With vdW-DF2, we obtain for a neutral Mo vacancy in a sheet of MoSe2 (under -1% of biaxial strain in its plane, 36-atom cell) a WF of 5.18 eV.
Calculations on the (101) face of tetragonal MoNi (space group P4/mmm) (12.8 Å slab) with PBE yield a WF of 4.84 eV.
Calculations on the (11-20) face of L11 NiCu (6.2 Å slab) with optB88-vdW yield a WF of 4.36 eV.
Calculations on the (10-10) surface of PtTe2 (space group P-3m1) (14.0 Å film) with PBE yield a WF of 4.87 eV. In the lab, PtTe2 (1T, P-3m1) shows a work function of 4.65 eV (single crystal, (001) face, ultraviolet photoelectron spectroscopy).
With PBE, we obtain for the (010) face of orthorhombic RuNiGe2 (space group Pmn2_1) (11.3 Å slab) a WF of 4.49 eV.
With WC, we obtain for the (001) face of fcc Ti (6.2 Å slab) a WF of 3.98 eV. Experimentally, Ti (P63/mmc) has a work function of 4.3 eV (typical literature value).
Calculations on the (100) face of tetragonal LiFeP (space group P4/nmm) (3.6 Å slab) with r2SCAN+rVV10 (remark: doubtful) yield a WF of 3.97 eV.
Calculations on the (100) face of monoclinic ordered MnSi0.5Ge0.5 (space group P2_1) (4.6 Å slab) with LDA yield a WF of 4.65 eV.